| formula | space group | case | measured | method | V/N [Å^3/atom] |
|---|---|---|---|---|---|
| Ti$_6$Al$_3$CN$_2$ | C2/m | - | - | HSE06 | 13.2 |
| MoW3 | Immm | -1% biaxial strain in the (010) plane | - | PBEsol | 15.4 |
| TiAgF$_6$ | P-1 | - | volume = 14.10 Å³/atom (diffraction) | r2SCAN | 13.8 |
| Rb$_2$InSbTe$_4$ | P2/m | - | - | PET-MAD-S 1.6 (machine-learned potential) | 36.8 |
| V$_3$Cr | Fm-3m | - | - | r2SCAN+rVV10 | 12.6 |
| Zr$_3$Nb$_2$WN$_6$ | P3m1 | - | - | AM05 | 10.9 |
| HfRuCuSi2 | I-4m2 | +2.25% biaxial strain in the (001) plane | - | HISS | 14.7 |
| B1 ZnS | - | - | ZnS (4-layer polytype, P63mc): volume = 19.81 Å³/atom (diffraction) | LDA | 15.3 |